DFT results

(11-20) Pb3SnS3Se surface (R3m), thickness t = 4.2 Å / PBEsol / E_vac − E_VBM: 4.73 eV
germanium selenide (GeSe) (Imm2), (100) facet, thickness t = 11.3 Å / LDA / E_vac − E_VBM: 5.34 eV [measured: GeSe (orthorhombic layered, Pnma): ionisation energy = 5.12 eV ((100) face, UPS)]